| Formula | Symmetry | Case | Theory | Remark | Highest Γ-point phonon frequency [cm^-1] | lab value |
|---|---|---|---|---|---|---|
| K2NbAsO6 | Fm-3m | - | PET-OMAD-S (machine-learned potential) | without LO-TO splitting | 807 | - |
| Zn2Cd4SeS3Te2 | C2 | -4.5% equibiaxial strain in (001), other strain components zero | DFT (r2SCAN) | without LO-TO splitting | 328 | - |
| tantalum pentoxide (Ta2O5) | Pbam | - | DFT (PBEsol) | without LO-TO splitting | 1008 | - |
| Pb6PtPdSr2 | Amm2 | - | PET-OMAD-S (machine-learned potential) | without LO-TO splitting | 162 | - |
| InCaF6 | Fm-3m | - | hybrid DFT (HSE06) | without LO-TO splitting | 536 | - |
| TaLi3Se4 | P-43m | - | PET-OMat-S (machine-learned potential) | without LO-TO splitting | 371 | - |
| Ni7Ge | Fm-3m | biaxial ε∥ = +2.4%, (001) plane | DFT (PBEsol) | without LO-TO splitting | 305 | - |
| ScCs2Cl5 | P4/mmm | - | WC | without LO-TO splitting | 317 | - |
| B1 zinc oxide | - | - | DFT (r2SCAN) | without LO-TO splitting | 241 | ZnO (P63mc): highest zone-centre phonon 551.7 cm⁻¹ (single crystal, 10 K, inelastic neutron scattering) |
| A15 SnZr3 | - | - | DFT (PBEsol) | without LO-TO splitting | 232 | - |
| Cd2Au2YMg | P-3m1 | biaxial ε∥ = +0.5%, (0001) plane | PET-MAD-S 1.6 (machine-learned potential) | without LO-TO splitting | 230 | - |
| vanadium diantimonide (VSb2) | I4/mcm | biaxial ε∥ = -3%, (110) plane | PET-OMat-S (machine-learned potential) | without LO-TO splitting | 280 | - |
| L12 Rh3Ti | - | ε_[111] = +3%, uniaxial | PET-MAD-S 1.6 (machine-learned potential) | without LO-TO splitting | 233 | - |
| VW3GeSi7 | P4mm | - | DFT (PBEsol) | without LO-TO splitting | 434 | - |
| LaOsSi3 | I4mm | - | PET-OMat-S (machine-learned potential) | without LO-TO splitting | 385 | - |
| CoRhMnSi | F-43m | - | DFT (PBEsol) | without LO-TO splitting | 288 | - |